| crystal | space group | observed | theory | formation energy [eV atom⁻¹] |
|---|---|---|---|---|
| NiSc | Pm-3m, cubic | formation enthalpy -89.4 kJ/mol, or -0.4633 eV/atom (powder, direct synthesis calorimetry) | r2SCAN | -0.46 |
| O5Sb2 | C2/c, monoclinic | formation enthalpy -971.9 kJ/mol, or -1.439 eV/atom (298 K) | HSE06 | -1.24 |
| Ge3V5 | I4/mcm, tetragonal | formation enthalpy -331.8 kJ/mol (tetragonal, 298 K) | r2SCAN+rVV10 | -0.44 |
| zircon DyO4V | - | - | r2SCANh | -3.33 |